Simulation summary

compound  space group  case  measured  theory  volume [Å³/atom]
zinc-blende BeSe  F-43m  at 10 GPa  -  PBEsol  15.2
LuNi2B2C  I4/mmm  -  -  PBEsol  10.3
shandite Ni3Sn2S2  -  -  volume 16.25 Å³/atom (diffraction)  PBE  16.8
Ca1 Zn5  P6/mmm  -  -  PBEsol  16.8
zincblende GaP  F-43m  -  volume 20.24 Å³/atom (diffraction)  r²SCAN  20.6
tetragonal Pt2Si  -  under biaxial strain of +3% in the (001) plane  unstrained Pt2Si (I4/mmm): volume 15.49 Å³/atom (diffraction)  PET-MAD-S 1.6 (machine-learned potential)  15.9
Cu1 Pt7  Fm-3m  -  volume 14.77 Å³/atom (diffraction)  PBE  15.2
Sc2 Si1  P63/mmc  -  -  vdW-DF-cx  18.7
Mo1 N3 Ti2  I4/mmm  -  -  PBEsol  9.5
Sr2SO  P4/mmm  -  -  PBEsol  22.4
rocksalt CdO  -  under an applied pressure of 4 GPa  CdO (Fm-3m) at ambient pressure: volume 12.95 Å³/atom (diffraction)  r²SCAN  12.8
As3 P1 Ta4  C2  -  -  PBEsol  16.7
YAuGa  P63/mmc  -  -  PBE  21.1
Be  P63/mmc  -  volume 8.11 Å³/atom (diffraction)  r²SCAN  7.9
TiCoIr2  P4mm  -  -  PBEsol  13.5
tetragonal perovskite PbTiO3  -  under an applied pressure of 4 GPa  PbTiO3 (P4mm) at ambient pressure: volume 12.68 Å³/atom (298 K, diffraction)  PET-MAD-S 1.6 (machine-learned potential)  12.2
fluorite-type PtSn2  -  -  volume 22.19 Å³/atom (diffraction)  PBE  23.4
Cu1 Ru1  P-6m2  -  -  PET-MAD-S 1.6 (machine-learned potential)  12.8
Cd1 Pb1 Se3 Sn1  P3m1  -  -  PET-OMAD-S (machine-learned potential)  25.6
C4 Si1 Sn3  P-43m  -  -  PBEsol  14.3
As1 B2 Sb1  P-4m2  under biaxial strain of -0.75% in the (001) plane  -  LDA  15.1
Mg3CdAg4  Im-3m  -  -  PBE  18.8
V  Im-3m  -  volume 13.88 Å³/atom (diffraction)  LDA  12.6
Al3 Cu1  I4/mmm  -  -  PBEsol  14.8